First-principles data

When As2S2Se (No. 58) is calculated with HSE06, the hole effective mass m_h* harmonically averaged over directions is 0.216 m_0.
When KAgPbSe2 (No. 13) is calculated with GGA-PBEsol, the formation energy per atom is -0.49 eV per atom.
When VSiGe (No. 151) is calculated with WC (remark: doubtful: it includes the strain energy of another functional's geometry), the formation energy per atom is -0.37 eV per atom.
We ran r²SCAN on Ag2InSeS2 (No. 9) (under biaxial strain of +3% in the (001) plane) and found that its longest Ag–X distance (X = first-shell neighbor) is 2.649 Å and its ε_zz (z normal to the (001) plane) is -3.179 %.
When Li2AgF3 (No. 164) is calculated with GGA-PBEsol, the m_e* is 1.02 m_0.
When TiIrCo4 (No. 216) (+2.4% uniaxial deformation along [001], cell otherwise fixed) is calculated with MS-B86bl (remark: doubtful), the density of states N(E) averaged over approximately E_F ± 0.2 eV is 0.931 states/eV per atom, the electron spin polarization in an energy window around E_F is -48.35 % and the maximum atom-resolved spin moment is 1.680 μB.
When RuO4 (C2/c) (+2% biaxial strain in the (001) plane) is calculated with rev-vdW-DF2, the strain energy is 0.200 meV per atom and the ⟨σ_∥⟩ (tension positive) is 0.441 GPa.
We ran OFR2 on Ru5NiAl6 (Cmmm) and found that its density of states N(E) averaged over approximately E_F ± 0.4 eV is 0.609 states/eV per atom.
When willemite-II silicon nitride (No. 220) (under biaxial strain of +1.5% in the (001) plane) is calculated with GGA-PBEsol (remark: without LO-TO splitting), the ω_max(Γ) is 906 cm⁻¹. As measured, unstrained Si3N4 (P63/m) has a highest zone-centre phonon of 1047 cm⁻¹ (Raman).
When Mg2Ti3GaO8 (R-3m) is calculated with GGA-PBEsol, the magnetization M is 0.15 μ_B/atom.
We ran LDA on Mg2BeCd3Se6 (No. 156) and found that its computed lowest direct bandgap is 0.812 eV.
When SrCa4Ag5 (No. 123) is calculated with PBEsol+SOC, the density of states N(E) averaged over approximately E_F ± 0.2 eV is 0.690 states/eV per atom.